Within HSE06, CdMnGa4Se8 (space group P-4) is found to have a computed direct gap Eg^dir of 2.58 eV and a computed band gap with SOC of 2.51 eV. Within HSE06, Ni2GeO4 (space group Fd-3m, cubic) is found to have a computed direct gap Eg^dir of 3.88 eV. Within r2SCAN+rVV10, CaCuSF (space group P4/nmm) is found to have a computed direct gap Eg^dir of 2.13 eV. Within HSE06, Sr2GeSe2S2 (space group Ama2, orthorhombic) is found to have a computed direct gap Eg^dir of 3.21 eV and a computed band gap with SOC of 3.15 eV. Measurements on Sr2Si5N8 (Pmn21) find a band gap of 4.68 eV (orthorhombic, powder, diffuse reflection spectroscopy). Sr2Si5N8 (space group Pmn2_1, orthorhombic) was studied in HSE06, where its computed direct gap Eg^dir equals 4.53 eV. CuV2O6 (space group P-1, triclinic) was studied in HSE06, where its computed direct gap Eg^dir equals 3.79 eV, its volumetric mass density equals 3.67 g cm⁻³ and its formation energy ΔEcp relative to the most competing phases equals 2 meV/atom. Experimentally, GaAs0.5Sb0.5 (alloy, F-43m) has a band gap of 0.81 eV. CuAu-ordered Ga2SbAs was studied in HSEsol, where its computed direct gap Eg^dir equals 0.64 eV, its computed band gap with SOC equals 0.43 eV, its volumetric mass density equals 5.56 g cm⁻³ and its formation energy ΔEcp relative to the most competing phases equals 35 meV/atom. Within r²SCAN, BaSrPb2O6 (space group Pmc21) is found to have a computed direct gap Eg^dir of 0.79 eV. Na3GaS3 (space group P2_1/c, monoclinic) was studied in HSE06, where its computed direct gap Eg^dir equals 4.04 eV and its computed band gap with SOC equals 3.98 eV. Within HSE06, AuIn3O6 (space group P-1, triclinic) is found to have a computed direct gap Eg^dir of 3.01 eV. In the lab, TiSn2O4 (P42/mbc) shows an optical gap of 1.5 eV (roughly, the onset of the photovoltage, at an unstated temperature, by surface photovoltage spectroscopy, on a powder). Within HSE06, TiSn2O4 (space group P42/mbc) is found to have a computed direct gap Eg^dir of 1.95 eV. When NdCuO2 (R-3m) is measured, the optical gap is 3.14 eV (powder). Within HSE06, delafossite-type NdCuO2 (remark: 4f levels left out) is found to have a computed direct gap Eg^dir of 3.84 eV and a computed band gap with SOC of 3.71 eV. Er5Rh2O12 (space group C2/m, monoclinic) was studied in HSE06 (remark: 4f levels left out), where its computed direct gap Eg^dir equals 0.85 eV. Within r2SCAN+D4, Y2GeI2 (space group R-3m, rhombohedral) is found to have a computed direct gap Eg^dir of 0.81 eV. In experiments on Sm2Te3 (Pnma), the band gap is 0.7 eV. Sm2Te3 (space group Pnma, orthorhombic) was studied in HSE06 (remark: 4f levels left out), where its computed direct gap Eg^dir equals 0.45 eV. Within HSE06, chalcopyrite MgGeAs2 is found to have a computed direct gap Eg^dir of 1.51 eV, a computed band gap with SOC of 1.45 eV, a volumetric mass density of 4.15 g cm⁻³ and a formation energy ΔEcp relative to the most competing phases of 8 meV/atom. MgHgCd2S4 (space group I-42m) was studied in HSE06, where its computed direct gap Eg^dir equals 2.17 eV. Measurements on NiGa2O4 (alloy, Fd-3m) find a band gap of 3.8 eV (film, spectroscopic ellipsometry). Within r2SCAN+U, inverse spinel NiGa2O4 (space group Imma, orthorhombic) is found to have a computed direct gap Eg^dir of 2.05 eV. Within HSE06, CaDy2S4 (space group I-42d) (remark: 4f levels left out) is found to have a computed direct gap Eg^dir of 3.07 eV and a computed band gap with SOC of 2.99 eV. K2Ga3 (space group I4/mmm, tetragonal) was studied in HSE06, where its computed direct gap Eg^dir equals 0.88 eV. In experiments on ZnSnP2 (I-42d), the band gap is 1.45 eV (chalcopyrite), the band gap is 1.69 eV (295 K, band-to-band photoluminescence) and the density is 4.527 g/cm³ (chalcopyrite, X-ray). Within HSEsol, chalcopyrite ZnSnP2 (space group I-42d, tetragonal) is found to have a computed direct gap Eg^dir of 1.74 eV, a computed band gap with SOC of 1.70 eV, a volumetric mass density of 4.61 g cm⁻³ and a formation energy ΔEcp relative to the most competing phases of -15 meV/atom. Cu2ZnSiTe2Se2 (space group C2, monoclinic) was studied in HSE06, where its computed direct gap Eg^dir equals 1.47 eV and its computed band gap with SOC equals 1.33 eV. Ga4SnSb2Te (space group I-42m) was studied in HSE06, where its computed direct gap Eg^dir equals 0.68 eV. KCuZnTe2 (space group I-4m2, tetragonal) was studied in HSE06, where its computed direct gap Eg^dir equals 2.04 eV. Pb7SeBr12 (space group R-3, rhombohedral) was studied in HSE06, where its computed direct gap Eg^dir equals 2.79 eV and its computed band gap with SOC equals 2.17 eV. Within HSE06, AgGeSiP3 (space group Cc, monoclinic) is found to have a computed direct gap Eg^dir of 0.91 eV. Y2O2(O2) (space group C2/m, monoclinic) was studied in HSE06, where its computed direct gap Eg^dir equals 5.87 eV, its volumetric mass density equals 5.22 g cm⁻³ and its formation energy ΔEcp relative to the most competing phases equals 27 meV/atom. SrAu2O4 (space group I4_1/a, tetragonal) was studied in HSE06, where its computed direct gap Eg^dir equals 3.27 eV. Experiment gives Ca3Ga3TaSi2O14 (P321) a density of 4.63 g/cm³ (langasite type, single crystal, 298 K). Within r2SCANh, catangasite (Ca3Ga3TaSi2O14) is found to have a computed direct gap Eg^dir of 5.81 eV, a volumetric mass density of 4.66 g cm⁻³ and a formation energy ΔEcp relative to the most competing phases of 3 meV/atom. Within HSE06, CuHg2AlTe4 (space group I-42m) is found to have a computed direct gap Eg^dir of 0.98 eV and a computed band gap with SOC of 0.71 eV. Within HSE06, KRuF6 (space group R-3m, rhombohedral) is found to have a computed direct gap Eg^dir of 3.91 eV and a computed band gap with SOC of 3.80 eV. As measured, Cu2ZnGeS4 (I-42m) has a band gap of 2.25 eV (stannite, 300 K, direct) and a density of 4.354 g/cm³ (stannite, 300 K, X-ray). Within HSE06, stannite Cu2ZnGeS4 is found to have a computed direct gap Eg^dir of 1.71 eV, a computed band gap with SOC of 1.69 eV, a volumetric mass density of 4.32 g cm⁻³ and a formation energy ΔEcp relative to the most competing phases of 6 meV/atom.